Ti2PdNi3Al2 in P3m1, #156, -1% strain applied along the [1-100] axis
functional: PBEsol+DMFT
largest lasting moment of a d shell in the paramagnet: 0.139 μB
largest instantaneous moment of a d shell: 1.622 μB
mass enhancement of the quasiparticles: 1.182

MnCoGe in P6_3/mmc, #194
functional: HSE06
net moment: 1.49 μB per atom
measured: net moment = 0.927 μB/atom

β-acetonitrile (C2H3N) in Cmc21, at 6 GPa
functional: evGW0@PBEsol
calculated band gap: 9.23 eV

K2BrI in P4/mmm, #123
functional: vdW-DF3-opt2
elastic constant C13: 3.19 GPa
elastic constant C33: 37.76 GPa
elastic constant C44: 4.09 GPa
Poisson's ratio (Hill average): 0.278
longitudinal speed of sound in a polycrystal: 2.878 km/s
transverse speed of sound in a polycrystal: 1.597 km/s